crystal, space group, system, functional, remark, result, measured
SeTe₂Zn₃, "P6₃mc, #186", -, PBEsol, -, atomic volume 26.0 A^3/atom, -
Ga₄Mn, "Im3̄m, #229", -, rMS-RPBEl, -, net magnetic moment μ 0.00 μ_B/atom, -
ordered Si₁.₇₅Ge₁.₂₅P₄, "P1, #1", -, r2SCAN, -, formation energy from the elements 0.04 eV atom⁻¹, -
F₆NiPd, "R3̄, #148", -, WC, -, atomic volume 11.5 A^3/atom, -
CaZnTa2N2O4, I-42m, -, PBEsol, -, hole effective mass (harmonic mean over directions) 0.418 m0; highest Γ-point phonon frequency of the simulation cell 941.6 cm⁻¹, -
Ga₄S₃Se₂Te, "Cm, #8", -, PBEsol, -, aggregate shear-wave velocity V_S 1.988 km s⁻¹; elastic-constant Debye temperature T_D 220.4 K, -
Al₂Fe₃Ga, "P4/mmm, #123", "biaxial ε_∥ = -3.6%, (001) plane", PBEsol, -, cell parameter a 2.748 angstrom; c-axis lattice parameter 8.916 angstrom; theoretical density 7.181 g/cm3; mean nearest-neighbour (NN) spacing 2.440 angstrom; minimum first-shell coordination distance d_min of Ga 2.445 angstrom; maximum first-shell Ga–neighbour separation r_max 2.445 angstrom, -
ordered In₀.₆Al₀.₄P, "I4̄m2, #119", "biaxial ε_∥ = -2%, (001) plane", PBEsol, doubtful, static dielectric constant ε_0 12.3, -
GeN₂OTi, "Cc, #9", -, r2SCAN+D3(BJ), -, hole effective mass (harmonic mean over directions) 1.931 m0, -
antiperovskite Mn4N, Pm-3m, at 3 GPa, HSE06, -, lowest zone-center optical phonon frequency (negative if imaginary) 198.4 cm⁻¹, -
LiCaYF6, P3, -, WC, -, calculated minimum direct band gap 8.149 eV, -
silicon carbide (SiC), "Pmm2, #25", -, PET-MAD-S 1.6 (machine-learned potential), -, atomic volume 10.7 A^3/atom, SiC (R3m): volume = 10.33 Å³/atom (diffraction)
CaNbP, "P4/nmm, #129", -, PBEsol, -, Drude plasma energy ħω_p averaged over directions 3.424 eV; free-carrier plasma energy in the ab plane 3.769 eV; Drude ħω_p (c-axis component) 2.599 eV; mean ρ_0 × λ over crystal directions 15.66 10⁻¹⁶ Ω m²; in-plane ρλ product 13.81 10⁻¹⁶ Ω m²; product of resistivity and electron mean free path along the c direction 21.38 10⁻¹⁶ Ω m², -
LaPtSi, "I4₁md, #109", "biaxial ε_∥ = -1%, (001) plane", r2SCAN, -, lowest zone-center optical phonon frequency (negative if imaginary) 72.61 cm⁻¹, -
ZrTaSnS6, P3m1, at 2 GPa, r2SCAN+rVV10, -, density of states within about 0.2 eV of the Fermi energy 0.271 states/eV per atom, -
LuNi2Si2, I4/mmm, +1% uniaxial strain along [100], SOGGA, -, atomic volume 14.1 A^3/atom, -